rev-vdW-DF2 gives TaMo7 (space group C2/m) (at 16 GPa) a density of states within about 0.2 eV of the Fermi level of 0.552 states/eV per atom.
LDA predicts that FeCoPdRh (space group Pmmm) has a density of states within about 0.2 eV of the Fermi level of 1.179 states/eV per atom, a mean Fermi velocity of 2.912 10⁵ m/s, a spin polarisation near the Fermi level of -9.98 % and a largest spin moment on one atom of 2.776 μB.
WC gives Zn₃PBi (space group Pmm2) (biaxially strained by +1.6% in the (001) plane) (remark: doubtful) an energy relative to the unstrained cell of 0.883 meV/atom.
GGA-PBEsol predicts that CsCl-type CaHg has a Drude plasma energy (mean over directions) of 6.426 eV and a resistivity times mean free path, ρλ (mean over directions) of 10.48 10⁻¹⁶ Ω m².
GGA-PBE predicts that 10H-ZnS (biaxially strained by +3% in the (10-10) plane) has an energy relative to the unstrained cell of 13.98 meV/atom and a mean in-plane stress, positive in tension of 3.598 GPa.
vdW-DF-cx predicts that WSTe (space group R3m) (P = 2 GPa) has a mean electron mass of 0.43 electron masses.
GGA-PBEsol gives alpha-GaN (biaxially strained by -0.75% in the (0001) plane) (remark: without LO-TO splitting) a top optical phonon of 684 cm⁻¹. In experiments on unstrained GaN (P63mc), the highest zone-centre phonon is 692 cm⁻¹ (300 K, inelastic x-ray scattering).
GGA-PBE gives wurtzite SiC (biaxially strained by +3% in the (0001) plane) a lattice constant a of 3.183 Å, a lattice constant c of 5.046 Å, a density of 3.007 g/cm³, a mean distance to the nearest neighbour of 1.912 Å, a shortest distance from Si to its first shell of neighbours of 1.912 Å and a longest distance from Si to its first shell of neighbours of 1.937 Å. Measurements on unstrained SiC (2H wurtzite, P63mc) find a = 3.079, c = 5.053 Å (single crystal, X-ray diffraction) and a density of 3.2 g/cm³ (single crystal, X-ray density, X-ray diffraction).